Simulation summary

* (001) orthorhombic O3RuSr surface (space group Pnma), 11.1 Å thin film: r2SCAN (remark: doubtful: it includes the strain energy of another functional's geometry) surface energy 1.37 J m⁻²
* rhombohedral AlInO6Zn3 (space group R3m), point defect Tl_Zn (site 1 of 3), sublattice concentration 1/12: r2SCAN theoretical maximum gap around the Fermi energy 1.142 eV, theoretical HOMO-LUMO energy gap ΔEHL 0.000 eV
* (001) cubic RhSi surface (space group P213), 4.7 Å thin film: PBEsol work function 4.45 eV
* (11-20) hexagonal N2NbZr surface (space group P-6m2), 6.1 Å thin film: PBE work function 3.74 eV
* triclinic AlGa6InO12 (space group P1): PBEsol average distance d_avg from In to the 4 nearest atoms 2.019 Å
* (110) rutile GeO2 surface (space group P42/mnm), 9.5 Å thin film: PBEsol (remark: doubtful: it includes the strain energy of another functional's geometry) surface energy 1.22 J m⁻²
* (11-20) delafossite CuInO2 surface (space group R-3m), 8.4 Å thin film: PBE E_vac − E_VBM 4.61 eV
* monoclinic Cd2MgS3TeZn (space group Pm), point defect In_Cd (next to 3 S and 1 Te), sublattice concentration 1/8: PBEsol substitutional energy 1.07 eV
* HfZrSn2S8 (space group Pm): r²SCAN+D3(BJ) reciprocal of the direction-averaged inverse hole effective mass 0.794 mₑ
* trigonal Pt8S4SbSe11 (space group P3m1): vdW-DF mean density of states in a window of roughly ±0.4 eV centred on EF 0.253 states/eV per atom
* hexagonal MoS2Se2W (space group P-6m2), neutral point defect V_Mo, cell size N_atoms = 24: vdW-DF-cx (remark: doubtful: the moment doesn't fit the electron count, so bands are partly filled on this k-mesh) total magnetic moment per cell 1.638 μB, maximum local spin moment 0.237 μB
* Hg2SeTe (space group R3m), (11-20) surface, 9.1 Å film: HSE03 conduction band minimum below the vacuum level 4.33 eV
* Mo4S3Se5 (space group P3m1), P substituting for S (site 3 of 3), 1 in 9: PBE+D3(BJ) substitutional energy 1.65 eV
* monoclinic ordered Pt2Ge0.25Si0.75 (space group C2/m): AM05 mean density of states in a window of roughly ±0.4 eV centred on EF 0.265 states/eV per atom
* antiperovskite Ca3OSn (space group Pm-3m): SevenNet-l3i5 (machine-learned potential) mean atomic volume 22.8 Å³/atom [measured: volume = 22.59 Å³/atom (diffraction)]
* tetragonal N5Ta4 (space group I4/m), point defect O_N (5-fold site), sublattice concentration 1/20: PBEsol mean density of states in a window of roughly ±0.4 eV centred on EF 0.209 states/eV per atom
* thenardite (Na2SO4) (space group Fddd), (001) surface, 15.4 Å film: PBEsol E_vac − E_VBM 7.01 eV
* monoclinic CdSSeZn (space group Pm): SevenNet-0 (machine-learned potential) mean atomic volume 24.8 Å³/atom
* Hg3SeTe2 (space group P3m1), neutral Hg-on-Te antisite (site 2 of 2), 24-atom cell, from the pure elements: PET-OMAD-S (machine-learned potential) energy of formation 1.20 eV
* (110) tetragonal ordered Hf0.5Ti0.5N surface (space group P4/mmm), 8.8 Å thin film: rev-vdW-DF2 mean density of states in a window of roughly ±0.2 eV centred on EF 0.524 states/eV per atom
* (11-20) trigonal CoFePt surface (space group P3m1), 6.6 Å thin film: PBEsol magnetic moment 1.67 Bohr magnetons per atom
* Zr3TaC4 (space group Pm-3m): PBEsol (remark: doubtful) enthalpy of mixing ΔH_mix from the Fm-3m end members ZrC and TaC -14.65 meV per atom
* orthorhombic ordered W0.5Mo0.5Te2 (space group Pmn21): r²SCAN+rVV10 (remark: doubtful: it includes the strain energy of another functional's geometry) formation energy -0.20 eV/atom
* tetragonal CdMoO6Te (space group P-421m), two-dimensional crystal, 2 monolayers: LDA E_vac − E_VBM 8.33 eV
* cubic ordered Mg0.75Zn0.25O (space group Pm-3m), point defect Li_Zn, sublattice concentration 1/8: PBEsol substitutional energy -0.37 eV
* (010) monoclinic Al6MoTi surface (space group C2/m), 7.6 Å thin film: r²SCAN+D3(BJ)-ATM work function 4.43 eV
* (110) monoclinic Nb2W3 surface (space group C2/m), 4.3 Å thin film: AM05 mean density of states in a window of roughly ±0.2 eV centred on EF 1.031 states/eV per atom
* HfZr (space group P-6m2), (11-20) surface, 9.5 Å film: PBEsol work function 3.20 eV
* Cs3Bi2AsF18 (space group P-3): r2SCAN mass per unit volume 4.748 g/cm3, average distance from each atom to its closest neighbor 2.066 Å, lattice constant a 7.860 Å, lattice parameter c 8.063 Å, average distance d_avg from As to the 6 nearest atoms 1.750 Å, average distance d_avg from Bi to the 6 nearest atoms 2.014 Å
* WMoGe2Si2 (space group P4mm): PBEsol bulk modulus B 206 GPa
* CaCo2As2 (space group I4/mmm), (100) surface, 6.0 Å film: PBE surface energy 1.15 J m⁻²
* CoSi, (110) film, about 10 Å thick, with Ir for the outermost Co: PBE work function 4.45 eV